Calculated properties

| compound | symmetry | case | lab value | functional | remark | result |
|---|---|---|---|---|---|---|
| As1 Ba2 P1 Y2 | No. 74 | - | - | r2SCAN | - | ΔH$_{f}$ -1.0 eV per atom |
| F5 Mo1 Na2 | No. 123 | - | - | PBEsol | not the ground state | max. atomic spin moment m$_{s}$ 1.823 μ_B |
| Al3 C1 N2 Ti6 | No. 8 | - | - | r2SCAN+D3(BJ) | - | volume per atom 13 Å^3/atom |
| Mg6S5Se | C2/m | - | - | PBEsol | doubtful | CBM effective mass 0.33 m_0 |
| N4 Nb1 Ru1 W2 | No. 156 | - | - | PBEsol | - | room-temperature resistivity 50 μΩ·cm |
| Al1 Ga1 Y1 | No. 187 | - | - | PBEsol | doubtful: it relaxed to a cell whose proportions differ from the given one's by over 8% | bulk modulus B 80 GPa |
| Hg6S3Se2Te | P3m1 | - | - | LDA | - | volume per atom 27 Å^3/atom |
| Pd1 Si2 Ta2 | No. 71 | - | - | r2SCAN+SOC | - | ΔH$_{f}$ -0.6 eV per atom |
| Cl2 Cs1 | No. 139 | uniaxial ε_[100] = -1.5%, ε$_{⊥}$ = 0 | - | r2SCANh | - | calculated smallest valence-to-conduction band gap at the same k-point 3.260 eV |
| Be6 O1 S5 | No. 157 | +0.8% (0001) biaxial strain | - | PBEsol | without LO-TO splitting | highest phonon wavenumber at q = 0 (without LO–TO splitting) 670 cm⁻¹ |
| LuCoH6 | R-3m | +2.25% biaxial strain in the (0001) plane | - | r2SCAN | - | lattice constant a 4.294 Å; c lattice constant 10.83 Å; crystal density 6.912 g/cm3; average distance from each atom to its closest neighbor 1.609 Å; min. Lu–1NN distance 2.357 Å; longest Lu bond length in the first coordination shell 2.357 Å |
| As2 Ga3 P1 | No. 119 | +1.2% (001) biaxial strain | - | r2SCAN | - | lowest zone-centre optic mode frequency (negative when imaginary) 85.04 cm⁻¹; lattice thermal conductivity at 300 K, averaged over x, y and z 34.17 W/(m K); phonon thermal conductivity perpendicular to the c-axis at 300 K 37.47 W/(m K); orientation-averaged phonon thermal conductivity at 300 K for isotopically pure material 34.97 W/(m K) |
| Hf1 Ir1 Y1 Zn1 | No. 216 | - | - | HSE06 | - | volume per atom 19 Å^3/atom |
| PdPt2As2 | R-3m | on the lattice of PdPt2Sb2 | - | HSE06 | - | lowest zone-centre optic mode frequency (negative when imaginary) -62.75 cm⁻¹ |
| In2 Li1 Pd1 | No. 225 | - | - | HSE06 | doubtful: it includes the strain energy of another functional's geometry | ΔH$_{f}$ -0.6 eV per atom |
| Co2 La1 Si1 | No. 166 | - | - | MACE-MPA-0 (machine-learned potential) | - | G$_{H}$ 34.91 GPa; E$_{Hill}$ 91.74 GPa; elastic stiffness c11 170.9 GPa; elastic stiffness c12 50.62 GPa; elastic stiffness c13 46.45 GPa; elastic stiffness c33 121.5 GPa |
| RbMgAsBr6 | P312 | - | - | HSE06 | - | highest Gamma-point phonon wavenumber of the calculated cell 264.5 cm⁻¹ |
| thallium(I) orthoborate (Tl$_{3}$BO$_{3}$) | No. 176 | - | a = 9.275, c = 3.775 Å (diffraction) | r2SCAN | - | lattice constant a 9.319 Å; c lattice constant 3.737 Å; crystal density 7.940 g/cm3; average distance from each atom to its closest neighbor 1.846 Å |
| TaNb3AsSb3 | Pmm2 | - | - | r2SCAN | - | N(E) within ~0.2 eV of E$_{F}$ 0.224 states/eV per atom |
| Al2 Li2 S3 Se1 | No. 5 | - | - | PBEsol | - | CBM effective mass 0.42 m_0 |
| AlInGa2S4Se2 | P1 | +2.4% uniaxial strain along [010] | - | MACE-MPA-0 (machine-learned potential) | - | lowest zone-centre optic mode frequency (negative when imaginary) 35.48 cm⁻¹ |
| Ag1 Au1 Rb2 Te2 | No. 187 | - | - | MACE-MPA-0 (machine-learned potential) | - | G$_{H}$ 13.09 GPa; E$_{Hill}$ 33.30 GPa; elastic stiffness c11 66.22 GPa; elastic stiffness c12 32.34 GPa; elastic stiffness c13 8.02 GPa; elastic stiffness c33 25.62 GPa |
| Au3TaSe4 | P-43m | - | - | DD-r2SCANH | - | calculated smallest valence-to-conduction band gap at the same k-point 1.928 eV |
| Ba1 Cd1 Se4 Sn2 | No. 12 | - | - | HSE06 | doubtful | CBM effective mass 0.24 m_0 |
| TlAlPAs | P-4m2 | - | - | PET-OMAD-S (machine-learned potential) | - | G$_{H}$ 27.38 GPa; E$_{Hill}$ 71.64 GPa; elastic stiffness c11 105.2 GPa; elastic stiffness c12 32.06 GPa; elastic stiffness c13 49.94 GPa; elastic stiffness c33 86.03 GPa |
| Ru3 V1 | No. 221 | - | - | PBEsol+DMFT | - | maximum dynamically screened moment of a d shell in the paramagnetic state 0.150 μ_B; max. instantaneous d moment 1.835 μ_B; mass enhancement factor 1.225 |
| HfSnS2Te2 | P3m1 | +1% uniaxial strain along [11-20] | - | LDA | - | N(E) within ~0.2 eV of E$_{F}$ 0.242 states/eV per atom |
| lanthanum oxide (La$_{2}$O$_{3}$) | No. 148 | - | - | HISS | doubtful: it includes the strain energy of another functional's geometry | structural energy difference relative to the P-3m1 form 96.85 meV/atom |
| Be1 S4 Zn3 | No. 121 | - | - | r2SCAN+D3(BJ) | - | hole effective mass (harmonic mean over directions) 0.449 m_0 |
| Al1 Ta2 Zn1 | No. 139 | - | - | SCAN | - | N(E) within ~0.2 eV of E$_{F}$ 0.441 states/eV per atom |
| lithium aluminate (LiAlO$_{2}$) | No. 122 | - | LiAlO2 (P41212): formation enthalpy -1190 kJ/mol (298 K, Kubaschewski's thermochemical tables) | MACE-MPA-0 (machine-learned potential) | - | ΔH$_{f}$ -2.8 eV per atom |
| TiTa4Mo | C2/m | -1.5% uniaxial strain along [100] | - | HSE06 | - | volume per atom 17 Å^3/atom |